Simulation summary

TaNbCSe2 [C2/m] by BEEF-vdW -> density of states within about 0.4 eV of the Fermi energy 0.229 states/eV per atom, excess enthalpy over a mechanical mixture of R$\bar{3}$m Nb$_2$CSe$_2$ and R$\bar{3}$m Ta$_2$CSe$_2$ -2.415 meV/atom
BaCu$_2$Al [R$\bar{3}$m, no. 166], +2.25% uniaxial strain along [0001] by r²SCAN (remark: without LO-TO splitting) -> highest optical phonon frequency at Γ 318 1/cm
elemental nitrogen (N) [C222$_1$, no. 20] by HSE06+D3 -> wavenumber of the lowest-lying optical phonon at the Brillouin zone centre (negative if imaginary) 46.30 1/cm
Ca$_2$RuIrGaSi [Pmm2, no. 25], +2.25% shear strain between [010] and [100] by rev-vdW-DF2 -> calculated band-gap energy 0.00 eV
PdCu2Al3 [P4/mmm] by r²SCAN+rVV10 -> density of states within about 0.2 eV of the Fermi energy 0.205 states/eV per atom
Li$_2$InAsS$_4$ [I$\bar{4}$2m, no. 121] by PBEsol (remark: without LO-TO splitting) -> highest optical phonon frequency at Γ 372 1/cm
barium calcium tungsten oxide (Ba$_2$CaWO$_6$) [C2/m, no. 12], +1% uniaxial strain along [001] by PET-OMat-S (machine-learned potential) -> average volume per atom 15.5 Å³/atom; vs observed: unstrained Ba2CaWO6 (I4/m): volume = 14.81 Å³/atom (diffraction)
Mg3Zn3S2Se2Te2 [P1] by HSE06 -> calculated band-gap energy 2.34 eV
InC$_3$O$_6$H$_3$ [R3m, no. 160] by DD-RSH-CAM -> calculated band-gap energy 6.43 eV
Ba3SrHf2S8 [C2] by r²SCAN -> unit-cell parameter a 11.06 Å, cell parameter along the b axis 7.781 Å, cell length c 9.880 Å, density 4.348 g/cm3, mean nearest-neighbor separation 2.575 Å, β (conventional cell) 91.61 degrees
CaIrSn [P4/nmm], at 1.5 GPa by HSE06 -> density of states within about 0.2 eV of the Fermi energy 0.372 states/eV per atom
Ga$_5$N$_3$PAs [Imm2, no. 44] by r²SCAN -> density of states within about 0.2 eV of the Fermi energy 0.058 states/eV per atom
TiAs2O6ClF [P3] by HSE06+D3 (remark: doubtful: the cell and its end members may not have kept one structure) -> excess enthalpy over a mechanical mixture of P$\bar{3}$ TiAs$_2$O$_6$F$_2$ and P$\bar{3}$ TiAs$_2$O$_6$Cl$_2$ 2.441 meV/atom
InSn [P4/mmm, no. 123], +2% uniaxial strain along [100] by LDA (remark: doubtful: the k-mesh, or the interpolation on it, may be too coarse) -> average volume per atom 25.7 Å³/atom
HgZn$_2$Te$_3$ [Imm2, no. 44] by GAM -> wavenumber of the lowest-lying optical phonon at the Brillouin zone centre (negative if imaginary) 29.18 1/cm
Cu2HgSnS3Te [Cm] by HSE06 -> formation energy from the elements -0.35 eV per atom
calcium monoselenide (CaSe) [F$\bar{4}$3m, no. 216] by HSE06 -> calculated band-gap energy 4.09 eV; vs observed: CaSe (phase not stated): band gap = 3.85 eV (2 K, indirect, X-Γ)
Mg2Pd2Ga [Immm] by HSE06 -> bulk modulus B 88 GPa
SrMgAg5 [I-4m2], -1.5% uniaxial strain along [001] by PBEsol -> wavenumber of the lowest-lying optical phonon at the Brillouin zone centre (negative if imaginary) 68.22 1/cm
HfTaGe [P4/nmm, no. 129] by r²SCAN+SOC -> density of states within about 0.4 eV of the Fermi energy 0.371 states/eV per atom
NbCo2Cu [P4/mmm] by HSE06 (remark: doubtful: a missing or small moment may come from starting with too little spin, or none) -> density of states within about 0.2 eV of the Fermi energy 0.144 states/eV per atom, Voigt–Reuss–Hill shear modulus 109.8 GPa, Young's modulus (Voigt–Reuss–Hill average) 284.1 GPa, elastic constant C$_{11}$ 339.2 GPa, elastic constant C$_{12}$ 141.2 GPa, elastic constant C$_{13}$ 189.1 GPa
Rb$_3$KCu$_4$O$_4$ [Imm2, no. 44] by r²SCAN+D4 -> effective mass of electrons 1.04 m0
CaRuRhP$_2$ [I$\bar{4}$m2, no. 119] by HSE06 (remark: without LO-TO splitting) -> highest optical phonon frequency at Γ 426 1/cm
Pb3Sn2SeTe4 [I4mm], at 6 GPa by PBEsol (remark: without LO-TO splitting) -> highest optical phonon frequency at Γ 140 1/cm
Ra2YMoO6 [Fm-3m] by HSE06 -> Poisson's ratio (Voigt–Reuss–Hill average) 0.279, longitudinal sound speed in the polycrystalline material 5.585 km s⁻¹, transverse wave speed c$_T$ in a polycrystalline solid 3.092 km s⁻¹, Debye temperature from elastic wave velocities 415.6 K
TaWMoRu [F$\bar{4}$3m, no. 216] by PET-OMAD-S (machine-learned potential) -> longitudinal sound speed in the polycrystalline material 5.160 km s⁻¹, transverse wave speed c$_T$ in a polycrystalline solid 2.585 km s⁻¹, Debye temperature from elastic wave velocities 346.7 K
CsKSe [R$\bar{3}$m, no. 166] by rMS-RPBEl (remark: doubtful) -> hole effective mass m$_h$* harmonically averaged over directions 4.346 m0
Y$_2$GaSi$_2$ [Immm, no. 71] by HSE06 -> calculated band-gap energy 0.00 eV
Zn$_2$Cd$_2$Se$_3$Te [Pm, no. 6] by PET-OMat-S (machine-learned potential) -> formation energy from the elements -0.57 eV per atom
Heusler NbCo2Al [Fm-3m] by TM -> net spin moment 0.50 μ_B/atom; vs observed: saturation moment per atom = 0.338 μB (at 4.2 or 5 K)
Sn$_2$Si$_3$C$_4$Ge [P3m1, no. 156] by HSE06 -> density of states within about 0.2 eV of the Fermi energy 0.080 states/eV per atom
RuBiSe [P2$_1$/c, no. 14] by PBEsol -> bulk modulus B 123 GPa